First-principles data

According to DFT-r2SCAN, monoclinic Ni5Ge [C2/m, No. 12] (on the lattice of Pd5Ge) has a DOS near EF (about ±0.4 eV) of 1.002 states/eV per atom, a spin polarization ratio near the Fermi energy of -56.10 % and a largest atomic spin magnetic moment of 0.801 μB.
According to SevenNet-0 (machine-learned potential), tetragonal Ta3Au5 [P4/mmm, No. 123] has a B0 of 198 GPa.
According to DFT-HSE06, cubic RbKZnS [F-43m, No. 216] (remark: without LO-TO splitting) has a top zone-centre optical mode of 115 cm-1.
According to SevenNet-0 (machine-learned potential), TaMoNiAl [F-43m] has a formation energy per atom of -0.3 eV atom⁻¹.
At the PET-OMAD-S (machine-learned potential) level, tetragonal ScHfAs [P4/nmm, No. 129] (on the lattice of ScHfSb) shows a G_VRH of 35.50 GPa, an E_Hill of 88.32 GPa, a c11 of 88.93 GPa, a c12 of 49.93 GPa, a c13 of 31.47 GPa and a c33 of 113.9 GPa.
At the MACE-MPA-0+D3(BJ) (machine-learned potential) level, LiCd2AlTe4 [I-42m] shows a c44 of 18.84 GPa, a ν_VRH of 0.345, a speed of sound (longitudinal, polycrystalline) of 3.142 km/s, a vt (polycrystal) of 1.529 km/s and a Debye temperature ΘD from the average sound velocity of 161.2 K.
At the DFT-r2SCAN level, tetragonal WMn4 [I4/m, No. 87] (remark: doubtful) shows a DOS near EF (about ±0.2 eV) of 0.968 states/eV per atom.
At the DFT-PBEsol level, tetragonal Au6NiBi [P4/mmm, No. 123] (on the lattice of Pd6NiBi) shows a B0 of 304 GPa.
According to PET-MAD-S 1.6+D3(BJ) (machine-learned potential), triclinic C14H16Cl2N2O6 [P-1, No. 2] (-2.4% biaxial strain in the (100) plane) has a volume per atom of 9 Å³ per atom. As measured, unstrained C14H16Cl2N2O6 (P-1) has a volume of 9.91 Å³/atom (180 K, diffraction).
According to vdW-DF2, Ta5Ag3 [Cmm2] has a DOS near EF (about ±0.2 eV) of 0.883 states/eV per atom.
According to DFT-PBEsol, orthorhombic CuCrO4 [Cmcm, No. 63] (+1.6% uniaxial strain along [100]) (remark: doubtful: this method may have relaxed the cell to another structure than the given one) has a DOS near EF (about ±0.4 eV) of 0.428 states/eV per atom.
According to DFT-PBEsol, tetragonal Nb2Co3 [I4/mmm, No. 139] has a formation energy per atom of -0.1 eV atom⁻¹.
According to DFT-HSE06, orthorhombic K2CuAgHf2O6 [Amm2, No. 38] has a calculated VBM–CBM gap of 2.7 eV.
At the HSE06+D3 level, tetragonal CO2 [P42/mnm, No. 136] (at 1.5 GPa) shows a volume per atom of 13 Å³ per atom. In the lab, CO2 (Pa-3) at ambient pressure shows a volume of 14.82 Å³/atom (150 K, diffraction).
According to DFT-HSE06, PdP2F12 [P-1] (on the lattice of PdAs2F12) has a calculated minimum direct band gap of 2.995 eV.
At the DFT-r2SCAN level, BeHg2Te2Se [Cm] (remark: without LO-TO splitting) shows a top zone-centre optical mode of 472 cm-1.